In3NiCa3Ge2 [#189], (10-10) slab, 6.3 Å thick / DFT-r2SCAN / mean nearest-neighbor separation: 2.894 Å / extent of the slab's atomic coordinates along the surface normal: 5.190 Å / minimum nearest-neighbour distance: 2.833 Å
NiCu2 [P-3m1], (10-10) surface, 10.8 Å film / DFT-r2SCAN / WF: 4.7 eV
ordered NiBr1.5Cl0.5 [#1] / r2SCAN+rVV10 / volumetric mass density: 4.775 g/cm3 / mean nearest-neighbor separation: 2.266 Å / mean Cl–neighbor distance (2 nearest neighbors): 2.202 Å / mean Br–neighbor distance (2 nearest neighbors): 2.335 Å
ZnRhRuTi, (110) slab, thickness of about 9 Å, with substitution of the outermost Rh by Co / DFT-PBEsol / mean nearest-neighbor separation: 2.483 Å / vertical distance between the top and bottom atoms: 6.580 Å / distance from a substituted site to the nearest host atom in the film: 2.374 Å
Sb2AsS2 [#12] / rVV10 / mean density of states in a window of roughly ±0.4 eV centred on EF: 0.043 states/eV per atom
PdTeI [#131], (001) slab, 5.6 Å thick / r2SCAN+SOC / WF: 5.0 eV
NiAu5In4 [C2/m], (110) surface, 11.8 Å film / HISS (remark: doubtful: it includes the strain energy of another functional's geometry) / surface energy per unit area: 0.8 J m⁻²
PuOCl [#129] / DFT-PBEsol / volume per atom: 17 A^3/atom [lab value: volume 18.22 Å³/atom (diffraction)]
MgCs2I4 [#139], neutral vacant Cs site, 35-atom host supercell / DFT-r2SCAN / mean radial displacement of the defect's first coordination shell (positive outward): 0.066 Å / displacement d_max of the most displaced host atom: 0.202 Å
Co6Zr2B [#225], neutral vacant B site, 36-atom cell, μi = μi(pure element) / DFT-PBEsol / energy of formation: 2.6 eV
LuH2Br, sheet / r2SCAN+rVV10 / CBM depth below vacuum: 3.0 eV
MoP2 [#36], Sb incorporated on the P sublattice (4-fold site), 1/24 substitution / AM05 (remark: doubtful: it includes the strain energy of another functional's geometry) / substitution energy: 1.7 eV
BiZrY [#129], (100) slab, 4.3 Å thick / DFT-r2SCAN / surface energy per unit area: 1.3 J m⁻²
ScPd14Ag [P4/mmm], neutral Pd vacancy (site 4 of 5), 32-atom cell / BEEF-vdW / mean density of states in a window of roughly ±0.4 eV centred on EF: 1.210 states/eV per atom
ZrHf2Ba2O8 [#12] / MACE-MPA-0 (machine-learned potential) / volume per atom: 17 A^3/atom
Zn6Cd2S5Te3 [#156], Al incorporated on the Zn sublattice (site 5 of 6), 1/18 substitution / DFT-PBEsol / substitution energy: 0.8 eV
AlGa3Mg2O8 [#12], neutral vacant O site (next to 1 Al, 2 Ga and 1 Mg), 28-atom host supercell / DFT-HSE06 / calculated widest band gap in the vicinity of the Fermi level: 2.892 eV / calculated electronic gap between occupied and empty levels: 2.892 eV
HfTe [#187], (11-20) slab, 5.5 Å thick / DFT-HSE06 / WF: 3.7 eV
Zr4GeP2 [#11] / DFT-r2SCAN / mean density of states in a window of roughly ±0.4 eV centred on EF: 0.451 states/eV per atom
NiBaGe [#62] / SevenNet-0 (machine-learned potential) / volume per atom: 26 A^3/atom [lab value: volume 25.03 Å³/atom (293 K, diffraction)]
Al3Ga3S6TeSe2 [Cm] / DFT-HSE06 / ΔE_mix vs. Cm AlGaS2Se and Cm AlGaS2Te: 0.992 meV/atom
TiUCsTe5 [#51], neutral vacant Cs site, 32-atom host supercell / DFT-PBEsol / mean radial displacement of the defect's first coordination shell (positive outward): -0.020 Å / displacement d_max of the most displaced host atom: 0.058 Å
Pd3Na2O4 [#71], neutral vacant Na site, 36-atom cell, μi = μi(pure element) / WC (remark: doubtful: it includes the strain energy of another functional's geometry) / energy of formation: 2.3 eV
Pd6Sb2P [#189], (10-10) slab, 12.0 Å thick / DFT-PBEsol / surface energy per unit area: 0.8 J m⁻²